First-principles data

| Formula | Space group | System | Functional | Remark | Result | measured |
|---|---|---|---|---|---|---|
| MnFePd$_3$Ni$_3$ | No. 115 | (001) in-plane biaxial strain of +1% | PET-OMat-S (machine-learned potential) | - | volume 13.2 Å³/atom | - |
| YAl2N3 | P-3m1 | - | DFT-PBE | - | bulk modulus 200 GPa | - |
| Ruddlesden-Popper Sr3Mo2O7 | I4/mmm | +1% biaxial strain in the (001) plane | RPBE | - | density of states within about 0.4 eV of the Fermi level 0.384 states/eV per atom; mean in-plane stress, positive in tension 2.463 GPa | - |
| NbWMo$_3$ | No. 42 | - | MACE-MPA-0 (machine-learned potential) | - | lowest optical phonon at the zone centre (negative if imaginary) 77.75 cm⁻¹ | - |
| Al2Ga2PSb3 | Amm2 | at 1 GPa | HSE06@PBE | - | theoretical band gap 0.84 eV | - |
| MnP-type palladium monosilicide | - | - | DFT (LDA) | - | volume 14.3 Å³/atom | volume = 14.51 Å³/atom (diffraction) |
| TiSi2O6 | C222 | at 3 GPa | DFT-HSE06 | - | theoretical smallest direct gap 6.031 eV | - |
| Ga$_2$NbSbO$_8$ | No. 8 | same cell size and shape as Al$_2$NbSbO$_8$ | DFT-PBEsol | - | theoretical smallest direct gap 3.157 eV | - |
| valentinite (antimony sesquioxide) | - | - | PBE0 | - | theoretical smallest direct gap 3.672 eV | optical gap = 3.32 eV (taking the transition as direct, at an unstated temperature, by diffuse reflectance, on a powder) |
| Rb$_2$PtGe$_2$ | No. 164 | - | DFT (LDA) | - | volume 38.6 Å³/atom | - |
| FeI$_3$O$_9$ | No. 173 | - | DFT-PBE | not the ground state | density 4.722 g/cm³; mean distance to the nearest neighbour 1.852 Å; lattice constant a 9.335 Å; lattice constant c 5.410 Å; mean distance from the Fe site to its 6 nearest neighbours 2.033 Å | FeI3O9 (phase not stated): density = 4.8 g/cm³ (293 K) |
| AlGa3P4 | P-43m | -1.2% biaxial strain in the (001) plane | DFT-r2SCAN | - | volume 20.3 Å³/atom | - |
| CdGeAs$_4$N$_2$ | No. 187 | - | MACE-MPA-0 (machine-learned potential) | doubtful: it relaxed to a cell whose proportions differ from the given one's by over 8% | volume 20.0 Å³/atom | - |
| CuZnCl$_4$ | No. 115 | (001) in-plane biaxial strain of -1.5% | PBE+D3(BJ) | - | strain normal to the (001) plane 2.069 % | - |
| indium trifluoride | No. 167 | - | DFT-PBEsol | - | static dielectric constant 6.3 | - |
| Cs$_2$SnBr$_2$I$_4$ | No. 44 | under uniaxial strain of +1.6% in the [001] direction, other dimensions fixed | DFT-PBE | - | mean distance to the nearest neighbour 3.110 Å; shortest distance from Cs to its first shell of neighbours 4.177 Å; longest distance from Cs to its first shell of neighbours 4.275 Å | - |